r²SCAN+rVV10 gives the (100) surface of SrNiGa3 (space group I4mm) (6.4 Å film) a density of states within about 0.2 eV of the Fermi energy of 0.622 states/eV per atom.

r²SCAN+rVV10 gives HfSnPt2Se8 (space group P2/m) a lattice parameter a of 6.391 Å, a b of 3.763 Å and a unit-cell edge length c of 11.84 Å.

optB88-vdW gives a (11-20) slab of Cu3Al4 (space group R-3m) (7.0 Å thick layer) a calculated VBM–CBM gap of 0.0 eV.

r2SCAN gives a (010) slab of CdHg4STe4 (space group Imm2) (11.3 Å thick layer) an average distance from each atom to its closest neighbor of 2.713 Å, a geometric slab thickness excluding atomic radii of 9.461 Å and a shortest interatomic distance of 2.632 Å.

SCAN+rVV10 gives a neutral vacant oxygen site (Va_O) (site 4 of 5) in vanadia (space group Cc) (cell size N_atoms = 28) a total spin moment per cell of 2 μ_B and a maximum spin magnetic moment on a single atom of 0.773 μ_B.

r2SCAN gives Chevrel-phase YMo6S8 a lattice parameter a of 9.143 Å and a unit-cell edge length c of 11.32 Å. As measured, YMo6S8 (R-3) has a = 9.08, c = 11.25 Å (rhombohedral, hexagonal axes).

PBEsol gives BaPdMnGa (space group Cm) a density of states within about 0.4 eV of the Fermi energy of 0.690 states/eV per atom, a spin polarization near E_F of -26.58 % and a maximum spin magnetic moment on a single atom of 3.412 μ_B.

LDA predicts that HfTaNb2Ni4Si8 (space group I4mm) has a magnetization M of 0.0 μB per atom.

PBEsol predicts that Ti4CoIr3As4 (space group P-43m) has a formation energy from the elements of -0.8 eV/atom.

r2SCAN predicts that MgSiO3 post-perovskite (space group Cmcm) has a V/N of 8 Å^3/atom. Experiment gives MgSiO3 (Pbca) a volume of 10.41 Å³/atom (diffraction).

PBEsol predicts that Mg4Pd9AuP4 (space group Cmmm) (mid pair) (remark: doubtful) has a pair interaction energy (negative = attractive) of 0.007 eV.

PBEsol predicts that a neutral Mg vacancy in Mg2PdZn5 (space group I4/mmm) (32-atom cell, from the pure elements) has a defect formation energy of 1.0 eV.

PBEsol gives the (10-11) surface of 4H-Ge (space group P63/mmc) (7.6 Å film, hydrogen-capped) a surface formation energy with respect to the bulk and H2 molecules of 0.416 J/m2.

PBEsol gives As substituting for S (site 1 of 2) in Cs2Ni3S4 (space group P63/mmc) (1 in 16) (remark: doubtful) a total spin moment per cell of 0.133 μ_B and a maximum spin magnetic moment on a single atom of 0.031 μ_B.

r2SCAN gives a (110) slab of TiNbMnRu (space group P4mm) (19.3 Å thick layer) a density of states within about 0.2 eV of the Fermi energy of 0.446 states/eV per atom.

PBEsol predicts that neutral interstitial lithium (Li_i) in ScCr2AlO6 (space group R3) (vs. pure elements, 40 atoms/cell) has a defect formation energy of 0.1 eV.

HSE06 gives a (100) slab of dicopper tin trisulfide (space group Cmc2_1) (17.0 Å thick layer) an electron affinity χ of 4.5 eV.

HSE06 gives the (100) surface of SrMg2PtSi (space group I4mm) (4.4 Å film) (remark: doubtful) a density of states within about 0.2 eV of the Fermi energy of 0.312 states/eV per atom.

PBEsol gives germanium-site platinum (PtGe) in alpha-quartz germanium oxide (1 out of 9) an energy of substitution of 6.6 eV.

Stillinger-Weber (force field) predicts that Cd4SSe3 (space group Amm2) has an isotropic shear modulus μ (Hill approximation) of 33.47 GPa, a VRH Young's modulus of 83.57 GPa, a ν_VRH of 0.248, a polycrystalline longitudinal sound velocity of 4.250 km/s, a polycrystalline transverse sound velocity of 2.459 km/s and a Debye temperature derived from elastic moduli of 271.1 K.

r²SCAN+D3(BJ) predicts that molybdenum-site antimony (SbMo) in beta-zinc molybdate (1 out of 4) has an energy of substitution of 4.3 eV.

r2SCAN predicts that a (010) slab of TiNbAl6 (space group C2/m) (3.8 Å thick layer) has a surface energy of 2.0 J/m2.

LDA gives a neutral vacant germanium site (VGe) in Co2AlGe (space group P4/mmm) (cell size N_atoms = 32) a density of states within about 0.4 eV of the Fermi energy of 0.533 states/eV per atom.

r²SCAN+D3(BJ) gives gallium-site silicon (SiGa) (site 3 of 4) in Ga4SeS3 (space group P-6m2) (1 out of 32) a lattice parameter a of 3.626 Å, a unit-cell edge length c of 31.26 Å, an average nearest-neighbor distance at the 4-coordinate dopant site of 2.256 Å and a ΔV_atom/V_atom of -0.259 %.